{"formula": "Ba₃SiO", "sg": "Imma", "xc": "DFT (r2SCAN)", "V/N [Å³ per atom]": 30.9}
{"formula": "CrCo₃Ni", "sg": "Cm", "xc": "PET-OMat-S (machine-learned potential)", "V/N [Å³ per atom]": 10.8}
{"formula": "Na₂TlSbSe₄", "sg": "I4̄2m", "xc": "PET-OMat-S (machine-learned potential)", "V/N [Å³ per atom]": 32.2}
{"formula": "TaNbCN", "sg": "P3̄m1", "xc": "DFT (r2SCAN)", "electronic DOS in a window of about ±0.2 eV centered on the Fermi energy [states/eV per atom]": 0.488}
{"formula": "WAl", "sg": "P4/nmm", "xc": "DFT-PBEsol", "electronic DOS in a window of about ±0.4 eV centered on the Fermi energy [states/eV per atom]": 0.509, "direction-averaged Drude plasma frequency [eV]": 4.521, "intraband plasma energy for polarisation parallel to the basal plane [eV]": 5.038, "Drude plasma energy ħω_p along the c axis [eV]": 3.248, "product of resistivity and electron mean free path, averaged over directions [10⁻¹⁶ Ω m²]": 13.52, "(ρλ)_ab [10⁻¹⁶ Ω m²]": 10.94}
{"formula": "TaNb₃AsBi₃", "sg": "Pmm2", "xc": "DFT (r2SCAN)", "remark": "without LO-TO splitting", "top zone-centre optical mode [cm^-1]": 237}
{"formula": "NbMoGe2", "sg": "P3m1", "xc": "HSE12s", "electronic DOS in a window of about ±0.2 eV centered on the Fermi energy [states/eV per atom]": 0.430}
{"formula": "FeCu₂Ga₄", "sg": "I4/mmm", "case": "on the lattice of FeCu2Al4", "xc": "DFT (r2SCAN)", "remark": "doubtful: the cells may be in different spin or electronic states, so their differences needn't come from the stated change", "electronic DOS in a window of about ±0.2 eV centered on the Fermi energy [states/eV per atom]": 0.275}
{"formula": "Sn₃S₄Se₂", "sg": "C2/m", "case": "-4.5% uniaxial strain along [010]", "xc": "r2SCAN+D3(BJ)", "lattice parameter along the a axis [Å]": 14.06, "unit-cell edge length b [Å]": 3.549, "c [Å]": 8.877, "density ρ [g/cm3]": 4.999, "mean nearest-neighbour distance [Å]": 2.577, "shortest Se–X distance (X in the first shell) [Å]": 2.645}
{"formula": "ordered MoS₀.₂₅Te₁.₇₅", "sg": "P3m1", "case": "-2% uniaxial strain along [0001]", "xc": "r2SCAN+rVV10", "remark": "without LO-TO splitting", "top zone-centre optical mode [cm^-1]": 375}
{"formula": "3R-MoSe2", "sg": "R3m", "case": "+0.5% uniaxial strain along [1-100]", "xc": "HSE06+D3", "calculated VBM–CBM gap [eV]": 1.45, "experiment": "MoSe2 (3-layer polytype, R3m): optical gap = 1.4 eV (nanostructure, 2 layers, 4 K, photoluminescence)"}
{"formula": "Nb₃Ru", "sg": "Fm3̄m", "xc": "PET-OMAD-S (machine-learned potential)", "E_f [eV/atom]": -0.20}
{"formula": "RbMgAgTe₂", "sg": "I4̄m2", "case": "+1% uniaxial strain along [001], other dimensions held", "xc": "DFT (r2SCAN)", "εs": 10.6}
{"formula": "ZrW₃S₇Se", "sg": "P3m1", "xc": "rVV10", "elastic constant C33 [GPa]": 56.39, "elastic constant C44 [GPa]": 17.54, "νH": 0.219}
{"formula": "Al2InGa2As5", "sg": "Cm", "xc": "hybrid DFT (HSE06)", "effective mass of electrons [m0]": 0.09}
{"formula": "Ba₃SrCu₂O₄Se₂", "sg": "I4mm", "xc": "LDA+U", "electronic DOS in a window of about ±0.4 eV centered on the Fermi energy [states/eV per atom]": 0.365}